Simulation summary

## inverse Heusler GaCoFe2
revPBE results
atomic volume: 12.1 Å^3/atom
experiment: GaCoFe2 (Fm-3m): volume 11.99 Å³/atom (diffraction)

## spinel Mn2ZnO4
r2SCAN+rVV10 results
calculated bandgap: 1.20 eV
experiment: band gap 1.7 eV (spinel, p-type)

## MnGeP2 chalcopyrite, single point on the r2SCAN geometry
G0W0 from HSE06 results
calculated minimum vertical gap between the valence and conduction bands: 2.52 eV

## niggliite (SnPt)
r2SCAN+D4 results
formation enthalpy: -0.61 eV atom⁻¹
experiment: formation enthalpy -117 kJ/mol (NiAs type, 298 K)

## ZnLi2Ge [#216], single point on the r2SCAN geometry
r2SCAN with independent particles and HSE06's gap, where absorption reaches 1 per μm results
remark: by direct transitions alone, 1.02 eV above the indirect gap
calculated optical bandgap: 1.38 eV

## Cr [Im-3m]
HSEsol results
single-crystal elastic constant C33: 274 GPa
single-crystal elastic constant C44: 113 GPa
single-crystal elastic constant C66: 113 GPa
experiment: C44 100.8 GPa (bcc, single crystal, 298 K, adiabatic)

## NaAsS2 [#14]
optB86b-vdW results
formation enthalpy: -0.66 eV atom⁻¹

## Ba(IO3)2·H2O [#15]
r2SCAN0 results
calculated bandgap: 6.40 eV

## ZnBa2Si2O7 [#15]
HSEsol results
remark: of the electrons alone, at long wavelengths
n: 1.71
birefringence: 0.0237

## β-GaNi
DFT-PBEsol results
atomic volume: 11.9 Å^3/atom
experiment: volume 12.09 Å³/atom (diffraction)

## orthorhombic GaLaO3 [#62], r2SCAN-D4 optimized structure
DFT-r2SCAN results
remark: of the electrons alone, at long wavelengths
n: 2.15
birefringence: 0.0364

## rock-salt CrN [#225]
revPBE+D3 results
orientation-averaged shear modulus G: 164 GPa
isotropic modulus of elasticity E: 406 GPa
effective isotropic Poisson ratio: 0.242
experiment: Young's modulus 400 GPa (298 K); CrN (Fm-3m): Poisson's ratio 0.22 (film)